DFT results

HfTiN2O [Cm] (+2.25% shear strain between [100] and [010]) was studied in GGA-PBEsol (remark: doubtful: the cells may differ in a second way, such as a distortion that only some of them made, so their differences needn't come from the stated change), where its calculated smallest direct gap equals 1.760 eV.

Within GGA-PBE, TaScLi2S4 [P2/m, #10] (uniaxial strain ε = +1.5% along [010]) is found to have a distance from Li to its farthest first-shell neighbor of 2.641 Å and an average strain perpendicular to the loading direction of -0.308 %.

Within PBE+D3(BJ), Pt3VSe8 [P2/m, #10] is found to have an average of the 6 shortest interatomic distances from the V site of 2.526 Å.

In2NSb [P-4m2, #115] was studied in LDA, where its enthalpy of formation equals 0.16 eV per atom.

ReTiS4 [P-3m1, #164] (with the lattice vectors of WReS4) was studied in PBE+D3(BJ) (remark: doubtful), where its DOS near E_F (about ±0.4 eV) equals 0.565 states/eV per atom.

Within PBE+D3(BJ), TaW3S2Se6 [Pm, #6] is found to have an enthalpy of formation of -0.71 eV per atom.

Within GGA-PBE, Co9TbSi4 [I4/mcm, #140] is found to have an a-axis length of 7.697 Å and a cell length c of 11.43 Å. Experimentally, it has a = 7.783, c = 11.488 Å (diffraction).

La2NiGeO6 [R-3] was studied in PBE+U, where its magnetic moment per atom equals 0.00 μ_B/atom.